DFT results

tetragonal Mg2Ir5AlB2 (P4/mbm, no. 127), neutral Mg on the Al site, 40-atom supercell, referenced to the pure elements
functional: r²SCAN
formation energy: 1.72 eV

hexagonal dinickel germanide (P6_3/mmc, no. 194), Ga-for-Ni substitution (11-fold site), on 1 of 24 sublattice sites
functional: HSEsol
density of states within about 0.4 eV of the Fermi level: 0.351 states/eV per atom

monoclinic Ag5Al7 (Pm, no. 6), neutral Ag vacancy (site 2 of 5), Al-rich limit, 24-atom supercell
functional: LDA
remark: doubtful: it includes the strain energy of another functional's geometry
formation energy: 0.72 eV

hexagonal WNi3 (P6_3/mmc, no. 194)
functional: GGA-PBEsol
lowest optical phonon at the zone centre (negative if imaginary): 99.13 cm⁻¹

triclinic potassium biselenite (P-1, no. 2)
functional: GGA-PBEsol
computed band gap: 4.24 eV

YPd5Sn (P4/mmm), Sc substituting for Y, 25% Sc
functional: r²SCAN
lattice constant a: 4.090 Å
lattice constant c: 7.436 Å
mean distance from the doped site to its 12 nearest neighbours: 2.842 Å
change in volume per atom: -1.161 %

rhombohedral Mo2AlC (R3m, no. 160), Mn-for-Mo substitution (site 2 of 2), on 1 of 14 sublattice sites
functional: r²SCAN
substitution energy: 0.00 eV

tetragonal SrScAs(100) (P4/nmm, no. 129), film thickness 14.9 Å
functional: GGA-PBEsol
work function: 3.18 eV

SbAlTe3 (P21/m)
functional: GGA-PBEsol
volume: 35.0 Å³ per atom

tetragonal YZrGe (I4/mmm, no. 139), As-for-Ge substitution, on 1 of 10 sublattice sites
functional: GGA-PBEsol
substitution energy: -0.92 eV

A-type holmia
functional: MACE-MPA-0+D3(BJ) (machine-learned potential)
remark: not the ground state
volume: 13.1 Å³ per atom
measured: Ho2O3 (Ia-3): volume = 14.80 Å³/atom (diffraction)

Ag2TlAsS4 (I222), (010) surface, 13.6 Å film
functional: SCAN+rVV10
remark: doubtful: the cells may differ in a second way, such as a distortion that only some of them made, so their differences needn't come from the stated change
ionization potential: 5.48 eV